CuCr4FeS8 (space group F-43m) | SevenNet-l3i5 (machine-learned potential) | average volume per atom 17 Å^3/atom; vs lab value: volume = 17.36 Å³/atom (diffraction)